Simulation summary

V4O9 (space group C2/m) | r2SCAN+U | cell volume per atom: 14.1 Å3/atom; vs experiment: V4O9 (Pnma): volume = 11.76 Å³/atom (diffraction)